formula, symmetry, system, method, result, measured
ScZr4TiSi4, P4/m, -, r2SCAN, DOS near E_F (about ±0.2 eV) 0.894 states/eV per atom, -
BaIn2, Imma, -0.75% biaxial strain in the (001) plane, WC, DOS near E_F (about ±0.2 eV) 0.238 states/eV per atom; E(ε) − E(0) 0.658 meV atom⁻¹; avg. in-plane stress (+ = tension) -0.469 GPa, -
Ni2CuGa, No. 123, shear strain of +6.75% between the [110] and [001] directions, WC, DOS near E_F (about ±0.2 eV) 0.324 states/eV per atom, -
Pt2Au3, No. 166, (0001)-plane biaxial strain: -1%, HSE06, DOS near E_F (about ±0.2 eV) 0.341 states/eV per atom; E(ε) − E(0) 3.556 meV atom⁻¹; avg. in-plane stress (+ = tension) -3.437 GPa, -
InAlBSb3, No. 8, -, PBEsol, "DOS near E_F (about ±0.2 eV) 0.045 states/eV per atom; G_Hill 32.65 GPa; Young's modulus (Voigt–Reuss–Hill average) 82.82 GPa; ν_H 0.268; hardness (Vickers, empirical estimate) 4.931 GPa; polycrystalline longitudinal elastic wave velocity v_l 4.360 km s⁻¹", -
HfPd2P2, No. 164, -, r2SCAN, DOS near E_F (about ±0.2 eV) 0.595 states/eV per atom; direction-averaged Drude plasma frequency 5.883 eV; in-plane Drude plasma frequency 5.769 eV; ω_p ∥ c 6.105 eV; direction-averaged resistivity scaling figure of merit (ρ_0λ) 8.933 10⁻¹⁶ Ω m²; ρλ figure of merit for basal-plane transport 9.242 10⁻¹⁶ Ω m², -
MoWN2, P-6m2, -, LDA, DOS near E_F (about ±0.2 eV) 0.675 states/eV per atom; mean carrier speed at the Fermi energy 4.711 10⁵ m/s, -
TaW4N5, Amm2, -, WC, DOS near E_F (about ±0.2 eV) 0.444 states/eV per atom, -
RuCoNiAl3, No. 99, (001)-plane biaxial strain: -2%, MS-B86bl, DOS near E_F (about ±0.2 eV) 0.340 states/eV per atom; E(ε) − E(0) 11.02 meV atom⁻¹; avg. in-plane stress (+ = tension) -7.390 GPa, -
YPd2As2, No. 164, -, OFR2, DOS near E_F (about ±0.2 eV) 0.604 states/eV per atom, -
Cd4S2SeTe, No. 119, P = 1.5 GPa, r2SCAN, DOS near E_F (about ±0.2 eV) 0.113 states/eV per atom, -
Cu2HgGeS2Te2, No. 42, (010)-plane biaxial strain: +1.6%, r2SCAN+SOC, DOS near E_F (about ±0.2 eV) 0.076 states/eV per atom; E(ε) − E(0) 4.163 meV atom⁻¹; avg. in-plane stress (+ = tension) 1.687 GPa, -
HfSnS2Se2, No. 8, -1.5% axial strain in the [001] direction, GAM, DOS near E_F (about ±0.2 eV) 0.101 states/eV per atom, -
Co2In3, No. 164, -, HSE06, DOS near E_F (about ±0.2 eV) 0.296 states/eV per atom; spin polarisation in the vicinity of the Fermi level 10.18 %; largest local spin magnetic moment μ_spin 1.980 μ_B, -
Au2AgIn2Sn, No. 115, -, HSE12s, DOS near E_F (about ±0.2 eV) 0.278 states/eV per atom, -
gamma′-Ni3Al, -, +2% axial strain in the [001] direction, WC, DOS near E_F (about ±0.2 eV) 1.090 states/eV per atom; mean carrier speed at the Fermi energy 2.152 10⁵ m/s; spin polarisation in the vicinity of the Fermi level -17.55 %; largest local spin magnetic moment μ_spin 0.144 μ_B, "unstrained Ni3Al (cubic Cu3Au type (L1_2), Pm-3m): ordered moment 0.075 μB (for Ni, magnetisation)"